DFT results

We ran DFT (PBEsol) on NaTlO2 (space group R-3m) and found that its V/N is 13.5 Å3/atom.

When ZrMoN (space group P3m1) is calculated with DFT (LDA), the V/N is 13.6 Å3/atom.

Experimentally, unstrained CuGaO2 (R-3m) has a volume of 11.32 Å³/atom (diffraction). We ran PET-OMAD-S (machine-learned potential) on delafossite copper gallium oxide (biaxial ε<sub>∥</sub> = +2%, (0001) plane) and found that its V/N is 11.3 Å3/atom.

As measured, VB2 (P6/mmm) has a volume of 7.82 Å³/atom (diffraction). When vanadium diboride (space group R-3m) is calculated with PET-OMat-S (machine-learned potential), the V/N is 8.4 Å3/atom.